DFT results

DFT (LDA) run on BaGa3Si (I4mm) finished: volume = 20.9 Å³/atom
DFT-PBEsol run on CaAg2La (Fm-3m) finished: volume = 25.2 Å³/atom
DFT-PBEsol run on V3TaN (Pm-3m) finished: volume = 12.4 Å³/atom
r2SCAN+SOC run on Au2AgZn (P4/mmm) finished: volume = 16.4 Å³/atom
DFT (LDA) run on CdRuF6 (R-3) finished: volume = 12.1 Å³/atom
PET-OMAD-S (machine-learned potential) run on Hf3InN4 (Pm-3m) finished: volume = 11.8 Å³/atom
DFT (LDA) run on CsK2AsO4 (I-42m) finished: volume = 18.8 Å³/atom
DFT-r2SCAN run on V3Si2 (P4/mbm) finished: volume = 13.0 Å³/atom
MACE-MPA-0 (machine-learned potential) run on LaLuS3 (Cmcm) finished: volume = 23.5 Å³/atom
MACE-MPA-0 (machine-learned potential) run on Sr2TaNO3 (Cmcm), (010) plane strained biaxially by -3.6% finished: volume = 14.5 Å³/atom
r2SCAN+rVV10 run on GeSb2Te4 (R3m) finished: volume = 31.5 Å³/atom
DFT-PBEsol run on Tl2BaSn2Te4 (C2/m), under uniaxial strain of -1.5% in the [010] direction finished: volume = 34.3 Å³/atom
rVV10 run on CdI2-type SiS2 (P-3m1) finished: volume = 18.7 Å³/atom [experiment: SiS2 (I-42d): volume = 21.34 Å³/atom (diffraction)]
DFT-HSE06 run on Cd2ScPd2 (C2/m) finished: volume = 18.1 Å³/atom
DFT-r2SCAN run on InAlP2 (P3m1), -2.25% uniaxial strain along [0001] finished: volume = 22.7 Å³/atom
vdW-DF3-opt1 run on La2ScInN4 (P4/mmm) finished: volume = 15.6 Å³/atom